DFT results

Within HSE06+BSE, Sr₂AlO₃H (I4mm, #107) is found to have a binding energy of the lowest zero-momentum exciton of 0.629 eV, an energy of the lowest optically active exciton of 5.263 eV and a refractive index at λ = 589 nm from the Bethe–Salpeter equation of 2.024. Within HSE06, SrTe3 (P4/mbm) (remark: doubtful: the cell's symmetry or starting geometry may have kept it from a lower structure) is found to have a theoretical direct band gap of 1.331 eV. CdNbNi₂ (P4/mmm, #123) was studied in WC (remark: doubtful), where its average Fermi velocity equals 3.707 10⁵ m/s. Within PBEsol, Hf₂Nb₂CN₃ (P3̄m1, #164) is found to have a formation enthalpy of -1.30 eV/atom. Within r²SCAN+SOC, KRuF₆ (P312, #149) is found to have a net magnetization of 0.37 μB per atom. Within PBEsol, LuCoSi (P4/nmm, #129) is found to have a K_0 of 118 GPa. Within r²SCAN, Sr3TiAl2O9 (P-3m1) (+1% biaxial strain in the (0001) plane) is found to have a volume per atom of 11.4 Å³ per atom. SiS₂ (P4₂/nmc, #137) was studied in r²SCAN+D3(BJ), where its volume per atom equals 20.7 Å³ per atom. In the lab, SiS2 (I-42d) shows a volume of 21.34 Å³/atom (diffraction).